DFT results

* enargite-type Cu3PS4: r2SCAN0 lattice constant a 7.259 Å, lattice constant b 6.314 Å, lattice constant c 6.058 Å [expt.: a = 7.282, b = 6.339, c = 6.075 Å (diffraction, on the paper's own axes)]
* wittichenite Cu3BiS3: SCAN lattice constant a 6.735 Å, lattice constant b 7.516 Å, lattice constant c 10.475 Å [expt.: a = 6.716, b = 7.723, c = 10.395 Å (diffraction, on the paper's own axes)]
* 2-MnP4: rVV10 lattice constant a 5.168 Å, lattice constant b 5.897 Å, lattice constant c 5.926 Å, cell angle α 107.18 degrees, cell angle β 115.87 degrees, cell angle γ 93.68 degrees [expt.: a = 5.861, b = 5.104, c = 5.836 Å (diffraction, on the paper's own axes)]
* FeBaF4 [Cmc21]: HSE06+D3 lattice constant a 4.259 Å, lattice constant b 14.867 Å, lattice constant c 5.709 Å [expt.: a = 4.24, b = 14.873, c = 5.834 Å (diffraction, on the paper's own axes)]
* calcite-type GaBO3: r²SCAN lattice constant a 4.577 Å, lattice constant c 14.221 Å [expt.: a = 4.566, c = 14.176 Å (100 K, diffraction)]
* OsSb2 [Pnnm]: PBEsol lattice constant a 5.956 Å [expt.: a = 5.941, b = 6.687, c = 3.211 Å (diffraction, on the paper's own axes)]
* NaB15 [Imma]: PBE+D3 lattice constant a 5.798 Å, lattice constant b 10.224 Å, lattice constant c 8.344 Å [expt.: a = 5.847, b = 10.298, c = 8.415 Å (diffraction, on the paper's own axes)]
* B20 FeGe [P213]: r²SCAN lattice constant a 4.724 Å [expt.: a = 4.7 Å (cubic B20)]
* K4Si23 [Pm-3n]: r²SCAN lattice constant a 10.285 Å [expt.: a = 10.275 Å (clathrate I)]
* inverse Heusler CoFe2Si [F-43m]: MS2 lattice constant a 5.552 Å [expt.: a = 5.64 Å (polycrystal, 295 K, powder X-ray diffraction)]
* kotoite-type Ni3B2O6: PBEsol lattice constant a 4.413 Å, lattice constant b 5.365 Å, lattice constant c 8.230 Å [expt.: a = 4.459, b = 5.396, c = 8.297 Å (diffraction, on the paper's own axes)]
* β-Ga2Se3 [Cc]: revPBE+D3 lattice constant a 6.642 Å, lattice constant b 11.548 Å, lattice constant c 6.626 Å, cell angle β 108.99 degrees [expt.: a = 6.661, b = 11.652, c = 6.649 Å (X-ray powder diffraction, on the paper's own axes)]
* CoB [Pnma]: HSE06+D3 lattice constant a 4.991 Å, lattice constant b 3.023 Å, lattice constant c 3.824 Å [expt.: a = 5.25, b = 3.042, c = 3.956 Å (powder X-ray diffraction, on the paper's own axes)]
* ZrPt [Cmcm]: HSE06+D3 lattice constant a 3.315 Å, lattice constant b 10.273 Å, lattice constant c 4.260 Å
* Mo2C [Pbcn]: r2SCAN+rVV10 lattice constant a 4.713 Å, lattice constant b 6.042 Å, lattice constant c 5.201 Å [expt.: a = 4.731 Å (powder XRD, on the paper's own axes)]
* hexagonal MnYO3 [P63cm]: LAK lattice constant a 6.183 Å, lattice constant c 11.537 Å [expt.: a = 6.14, c = 11.4 Å (hexagonal)]
* MnGeAs2 [I-42d]: PBE+D3 lattice constant a 5.747 Å, lattice constant c 10.925 Å
* delafossite InAgO2: revPBE+D3 lattice constant a 3.293 Å, lattice constant c 19.106 Å [expt.: a = 3.277, c = 18.887 Å (3-layer polytype, powder XRD)]
* zinc blende CuCl [F-43m]: BLYP lattice constant a 5.561 Å [expt.: a = 5.417 Å (zincblende)]
* W2BiEuO9 [Pnma]: PBE0 lattice constant a 32.431 Å, lattice constant b 5.664 Å, lattice constant c 3.992 Å [expt.: a = 32.295, b = 5.652, c = 3.985 Å (293 K, diffraction, on the paper's own axes)]
* RbSn2Br5 [I4/mcm]: HSEsol lattice constant a 8.277 Å, lattice constant c 14.918 Å [expt.: a = 8.433, c = 14.735 Å (tetragonal, (NH4)Pb2Br5 type, 295 K, neutron powder diffraction)]
* MnNa2Ge2Se6 [I4/mcm]: vdW-DF3-opt2 lattice constant a 7.725 Å, lattice constant c 18.891 Å [expt.: a = 7.772, c = 19.077 Å (153 K, diffraction)]
* V3LiO8 [P21/m]: optB88-vdW lattice constant a 6.658 Å, lattice constant b 3.564 Å, lattice constant c 11.793 Å, cell angle β 104.39 degrees
* Pt5Se4 [P21/c]: MS2 lattice constant a 6.542 Å, lattice constant b 4.634 Å, lattice constant c 11.098 Å, cell angle β 101.31 degrees [expt.: a = 6.577, b = 4.61, c = 11.122 Å (X-ray diffraction, on the paper's own axes)]